Simulation summary

Al4Ag (I4/m, #87) was studied in PBEsol, where its ρλ along the c-axis equals 5.972 10⁻¹⁶ Ω m². Within r²SCAN, TaMoCN (P3m1, #156) is found to have an intrinsic resistivity at 300 K of 39.8 μΩ·cm. alpha-ditantalum carbide (-3.6% biaxial strain parallel to (0001)) was studied in PBEsol, where its density of electronic states g(E) within roughly 0.2 eV on either side of the Fermi level equals 0.216 states/eV per atom, its intraband plasma frequency ωp (isotropic average) equals 3.674 eV, its intraband plasma frequency ωp (E ∥ ab) equals 3.694 eV, its free-carrier plasma energy in the c direction equals 3.634 eV, its product of resistivity and electron mean free path, averaged over directions equals 22.75 10⁻¹⁶ Ω m² and its in-plane ρ0 × λ (⊥ c) equals 22.30 10⁻¹⁶ Ω m². Within r²SCAN, wurtzite ZnSe (P63mc) is found to have a mean atomic volume of 22.7 Å3/atom. When it is measured, the volume is 22.39 Å³/atom (diffraction).